{"formula": "tetragonal CuAlTeS", "sg": "P4̄", "xc": "r2SCAN", "mean atomic volume [Å³ per atom]": 23}
{"formula": "trigonal KPtO₆I", "sg": "P312", "xc": "r²SCAN+D3(BJ)-ATM", "mean atomic volume [Å³ per atom]": 15}
{"formula": "orthorhombic trilithium arsenide (Li₃As)", "sg": "Immm", "xc": "PBEsol", "mean atomic volume [Å³ per atom]": 14, "observed": "Li3As (P63/mmc): volume = 16.27 Å³/atom (diffraction)"}
{"formula": "YScO4", "sg": "Cm", "xc": "MACE-MPA-0 (machine-learned potential)", "mean atomic volume [Å³ per atom]": 12}
{"formula": "orthorhombic Rh₆TiAl", "sg": "Pmm2", "xc": "PET-MAD-S 1.6 (machine-learned potential)", "mean atomic volume [Å³ per atom]": 14}
{"formula": "monoclinic diindium trisulfide (In₂S₃)", "sg": "Cm", "xc": "rVV10", "mean atomic volume [Å³ per atom]": 24, "observed": "In2S3 (R-3c): volume = 21.83 Å³/atom (diffraction)"}
{"formula": "FeCo6Ni5", "sg": "Immm", "xc": "r2SCAN", "mean atomic volume [Å³ per atom]": 11}
{"formula": "orthorhombic Ca₂CoO₃", "sg": "Immm", "xc": "r2SCAN", "mean atomic volume [Å³ per atom]": 12, "observed": "Ca2CoO3 (Cm): volume = 19.71 Å³/atom (diffraction)"}